Na2LiInBr2Cl4 in P1, #1, ε_[100] = -1.6%, uniaxial
functional: HSE06
computed band gap Eg: 4.65 eV

Mg2CdZnS4 in P-42m, #111
functional: HSE06
computed band gap Eg: 3.46 eV

WNbC2 in Pmm2, on the lattice of WMoC2
functional: HSE06
computed band gap Eg: 0.00 eV

MnRh2Ga in Fm-3m, +1.5% uniaxial strain along [001], other dimensions held
functional: r²SCAN
computed band gap Eg: 0.00 eV

HgSe in Cmc2_1, #36
functional: r²SCAN
computed band gap Eg: 0.00 eV
experimental value: HgSe (F-43m): band gap = 0.0 eV (zero-gap material)

Sr2SeH2 in I4/mmm, #139
functional: PBEsol
computed band gap Eg: 2.12 eV

Hf2Ti2C in P-3m1, on the lattice of Hf2Ti2O
functional: HSEsol
computed band gap Eg: 0.00 eV

Co3NiCu2Sn2 in Fmmm, #69
functional: r²SCAN
remark: doubtful: it relaxed to a cell whose proportions differ from the given one's by over 8%
computed band gap Eg: 0.00 eV

YCd2BiO6 in R3, #146
functional: GW (G0W0 from HSE06)
computed band gap Eg: 3.21 eV

K2PdF3Br in Amm2
functional: DD-RSH-CAM
computed band gap Eg: 5.21 eV

Hf2ZrIr6Pt3 in C2/m, #12, ε_biax = +0.75% in the (001) plane
functional: PBEsol
computed band gap Eg: 0.00 eV

C54 TiSi2 in Fddd, #70, ε_biax = -0.8% in the (100) plane
functional: HSE06
computed band gap Eg: 0.00 eV
experimental value: unstrained TiSi2 (Fddd): band gap = 0 eV (a metal, no gap)

AuC2N3 in Cmcm, #63, ε_biax = -1.2% in the (001) plane
functional: LDA
computed band gap Eg: 2.30 eV

Ca2ZrSnN4 in P2/m, at 2 GPa
functional: GLLB-SC
computed band gap Eg: 2.79 eV

Cs4TlCl5 in I4, #79, ε_[100] = -1.2%, uniaxial
functional: MS-B86bl
computed band gap Eg: 4.68 eV

Be2Mg2Se3Te in R3m, #160
functional: HSE06
computed band gap Eg: 2.02 eV